Simulation summary

Crystal, Space group, Case, expt., Functional, Remark, Result
AuK₂P, #63, -, -, perturbation theory (r2SCAN), -, ε∞ used in AMSET 6.1
BiIO₂Sr, #63, -, -, r2SCAN+rVV10, -, bulk modulus K 45 GPa
FeSi-type RuSi, -, -, density = 8.25 g/cm³ (FeSi type), r2SCAN, -, ρ 8.24 g/cm3; signed distance to the hull of all other phases (positive above) -77 meV per atom; atomisation energy per atom 6.14 eV/atom
AgGeInSe₄, #82, -, -, a fit to the RPA's screening (on r2SCAN's bands), -, screening wavenumber 1.19 Å⁻¹
Dy₆GaNi₂, #71, -, -, r2SCAN, 4f moments left out, net magnetization 0.00 μB per atom
Cd3InAlO6, R3m, -, -, HSE06, -, calculated direct band gap 1.59 eV; calculated E_gap with SO coupling 1.46 eV
FeNdO₃ perovskite, -, -, -, r2SCAN, -, "κ-weighted median phonon MFP (r2SCAN, BTE, 300 K) 45.7 nm; four-phonon scattering fraction for heat-carrying modes at 300 K from the Boltzmann transport equation with r2SCAN 6.5 %"
GePb₄S₄Te, #160, -, -, "r2SCAN+rVV10 with the gap of HSE06, with independent particles", -, thin-film extinction coefficient (k) at λ = 193 nm 1.77; film refractive index at 193 nm 0.95
Y6CdIn5, Immm, -, -, r2SCAN, -, formation energy -0.58 eV/atom
NiCrO₄·H₂O, #15, -, -, Boltzmann equation in r2SCAN+U, without scattering by spins, "ratio of κph along the most conductive direction to that along the least conductive (300 K, Boltzmann equation, r²SCAN+U) 1.43; r2SCAN+U BTE phonon thermal conductivity κph in the direction of poorest heat conduction at 300 K 2.95 W/(m·K); average lattice thermal conductivity at 300 K (r2SCAN+U) 3.74 W/(m·K)"
Cu₃O₄Si, #66, -, -, r2SCAN+U, -, formation energy -1.52 eV/atom
GaN₄Ti₈, #87, -, -, r2SCAN, -, bulk modulus K 181 GPa
double perovskite Ba₂MnO₆W, -, -, -, Boltzmann equation in the hybrid HSE06, without scattering by spins, "lattice thermal conductivity anisotropy ratio κ_max/κ_min at 300 K (BTE, HSE06) 1.00; lattice contribution to the thermal conductivity at 300 K, minimized over direction (Boltzmann equation, HSE06 hybrid functional) 3.79 W/(m·K); average lattice thermal conductivity at 300 K (HSE06) 3.79 W/(m·K)"
ordered Mg₀.₇₅Cd₀.₂₅S, #31, "temperature: 900, bands: hse06, carriers: holes, doping: 19", -, perturbation theory (r2SCAN), -, ε∞ used in AMSET 4.1
Al₂GeS, #122, -, -, r2SCAN, -, Debye average elastic wave velocity (vm) 3.92 km s⁻¹; maximum sound velocity over all directions 6.74 km s⁻¹; min. single-crystal sound speed (all directions) 2.68 km s⁻¹; acoustic impedance Z (polycrystal) 19.0 MRayl; minimum lattice thermal conductivity at 300 K (Cahill model) 0.84 W/(m·K)
In₂Sr₃, #139, -, -, r2SCAN+rVV10, -, formation energy -0.45 eV/atom
LiTl3Mo2O8, P63mc, -, -, r2SCAN, -, formation energy -1.84 eV/atom
Cr₃NNb₃, #227, "wavelength: 633, thickness: 10", -, "PBEsol, from the optical spectrum", -, Drude plasma energy ħω_p 1.74 eV
NiO₆Pt₃, #55, -, -, r2SCAN+U, without scattering by spins, "a-axis lattice thermal conductivity κ_lat at 300 K (r2SCAN+U, phonon BTE) 26.92 W/(m·K); r2SCAN+U phonon thermal conductivity in the b direction at 300 K from the Boltzmann transport equation 24.03 W/(m·K); κL along c at 300 K (r2SCAN+U, phonon BTE) 42.30 W/(m·K); r2SCAN+U Boltzmann-transport lattice thermal conductivity κl along the highest-κ direction at 300 K 42.30 W/(m·K); average lattice thermal conductivity of the isotopically pure crystal at 300 K (BTE, r2SCAN+U) 31.59 W/(m·K)"
PS2, P21, (10-1) surface, -, r2SCAN+rVV10, -, surface energy per unit area 0.17 J/m²
Ge₄Ni₆Tb, #166, -, -, r2SCAN, 4f moments left out; the magnetic order is undecided, "maximum on-site magnetic moment 0.17 μ_B; μ_0M_s 0.09 T; abs(P(EF)) 7 %; lowest energy among non-FM spin configurations, referenced to FM 2 meV per magnetic atom"
ScSnTi, #129, -, -, r2SCAN+rVV10, -, volume 21.4 Å³ per atom
Ba3O2Cl, P-3m1, (01-13) surface, -, r2SCAN, -, WF 2.38 eV
AlGa₂InO₆, #2, -, -, r2SCAN, -, ρ 5.70 g/cm3; signed distance to the hull of all other phases (positive above) 23 meV per atom; atomisation energy per atom 5.18 eV/atom
O₂SeTb₂, #164, -, -, an optimally tuned hybrid, 4f levels left out, calculated band gap Eg 3.89 eV
NdMg3, Fm-3m, -, volume = 25.23 Å³/atom (diffraction), r2SCAN+rVV10, -, volume 25.1 Å³ per atom
Al₈CaMn₄(110) surface, #139, -, -, r2SCAN, -, surface energy per unit area 1.49 J/m²
Cr₂CsSe₄, #10, -, -, r2SCAN, -, bulk modulus K 34 GPa
FeC3O3S, P-1, -, -, r2SCAN, -, ρ 2.03 g/cm3; signed distance to the hull of all other phases (positive above) 268 meV per atom; atomisation energy per atom 5.54 eV/atom
LaPd3S4, Pm-3n, -, -, r2SCAN, -, ρ 6.28 g/cm3; signed distance to the hull of all other phases (positive above) -40 meV per atom; atomisation energy per atom 4.63 eV/atom; DOS(EF) 0.44 per eV per atom
zincblende MgSe, -, -, -, Boltzmann equation in r2SCAN, -, "off-diagonal share of the lattice thermal conductivity at 300 K from r2SCAN Boltzmann transport 0.65 %; κL,max/κL,min at 300 K (r2SCAN, BTE) 1.00; r2SCAN phonon thermal conductivity κph in the direction of poorest heat conduction at 300 K 26.9 W/(m·K); average phonon linewidth-to-frequency ratio at 300 K from the Boltzmann transport equation with r2SCAN 0.75 %; isotropic average of the lattice thermal conductivity tensor at 300 K (Boltzmann transport, r2SCAN meta-GGA) 26.86 W/(m·K)"
HfSb, #63, -, -, "r2SCAN, for the best-conducting or the mean polarisation", above a zero of ε1 at 0.35 eV that is too damped to count, energy of the first plasmon for the polarisation of highest conductivity or averaged over polarisations 17.81 eV